According to rev-vdW-DF2, SiMo4Ge7 [Pm, no. 6] has a volume of 16.0 Å³ per atom. At the PBEsol level, KCuNbN2 [P-4m2, no. 115] shows a density of 4.432 g/cm³, a mean distance to the nearest neighbour of 2.215 Å, a lattice constant a of 3.668 Å, a lattice constant c of 6.226 Å and a mean distance from the Nb site to its 4 nearest neighbours of 2.057 Å. At the rev-vdW-DF2 level, Mn4SeTe3 [P4mm] (+1% biaxial strain in the (001) plane) shows a calculated band gap of 0.34 eV. According to PBE, PbTiO3 (lead titanium oxide) [R3m, no. 160] has a mean electron effective mass of 1.37 electron masses. At the PBEsol level, Mg3Hg5S7Se [P3m1, no. 156] shows a formation energy of -0.66 eV per atom. According to PET-OMat-S (machine-learned potential), W2V5N7 [P-6m2, no. 187] has a formation energy of -0.98 eV per atom. According to PET-MAD-S 1.6 (machine-learned potential), Ta3Hf2C5 [I4/mmm] has a lowest optical phonon at the zone centre (negative if imaginary) of 67.90 cm⁻¹. At the LDA level, Si3C2Ge [Cm, no. 8] shows a density of states within about 0.4 eV of the Fermi level of 0.150 states/eV per atom. At the LDA level, NaTl-type lithium aluminide shows a density of states within about 0.2 eV of the Fermi level of 0.193 states/eV per atom and a mean Fermi velocity of 5.340 10⁵ m/s. At the PBE level, Cr3Ga3Al6Si [P63/mmc] shows a lattice constant a of 7.511 Å and a lattice constant c of 7.848 Å. According to SevenNet-l3i5 (machine-learned potential), LaAl2B [P6222, no. 180] has an elastic constant C44 of 9.04 GPa, a Poisson's ratio (Hill average) of 0.385, a longitudinal speed of sound in a polycrystal of 4.557 km/s, a transverse speed of sound in a polycrystal of 1.968 km/s and an elastic Debye temperature of 249.7 K. At the PBEsol level, phenacite-type trigermanium tetranitride ((0001) in-plane biaxial strain of +1.2%) shows a calculated band gap of 1.71 eV. At the PBEsol level, LaNiGa2 [Cmmm, no. 65] (pressurized to 12 GPa) shows a volume of 17.3 Å³ per atom. At the PET-OMat-S (machine-learned potential) level, ilmenite-type MgGeO3 [R-3] (at 3 GPa) shows a volume of 9.9 Å³ per atom. When MgGeO3 (R-3) at ambient pressure is measured, the volume is 9.67 Å³/atom (diffraction). At the LDA level, ZrNbN2 [P-6m2] shows a volume of 10.9 Å³ per atom. At the PET-MAD-S 1.6 (machine-learned potential) level, 21R-SiC [R3m] (+1.6% biaxial strain in the (0001) plane, other dimensions held) shows an energy relative to the unstrained cell of 9.042 meV/atom and a mean in-plane stress, positive in tension of 8.447 GPa. At the PBEsol level, Y2Sc5N7 [R-3m] (-2.25% biaxial strain in the (0001) plane) shows an energy relative to the unstrained cell of 18.07 meV/atom and a mean in-plane stress, positive in tension of -10.81 GPa. At the GFN1-xTB (tight binding) level, TaW2MoS8 [P-6m2, no. 187] shows an elastic constant C33 of 88.80 GPa and an elastic constant C44 of 7.89 GPa. According to rev-vdW-DF2, 3R-tantalum disulphide [R3m, no. 160] has a density of states at the Fermi level of 0.781 states/eV per atom and a mean Fermi velocity of 2.762 10⁵ m/s. At the PBE level, polar orthorhombic hafnium dioxide [Pca21, no. 29] (ε = +2% along [100], all other strain components zero) shows a mean electron effective mass of 1.70 electron masses. According to HSE06, KLaHf2O6 [P4/mmm] has a calculated smallest direct gap of 5.215 eV. At the GW (G0W0@PBE) level, ε-molybdic oxide shows a calculated smallest direct gap of 4.093 eV. When MoO3 (orthorhombic alpha-MoO3, Pnma) is measured, the smallest direct gap is 3.2 eV (nanostructure, diffuse reflectance spectroscopy). At the PBEsol level, CuSn3 [C2/m, no. 12] (pressurized to 4 GPa) shows a longest distance from Cu to its first shell of neighbours of 2.648 Å and a change in volume of -5.335 %. According to GFN1-xTB (tight binding), IrCo3Si4 [R3, no. 146] ((0001) in-plane biaxial strain of -3%) has a lowest optical phonon at the zone centre (negative if imaginary) of 119.1 cm⁻¹.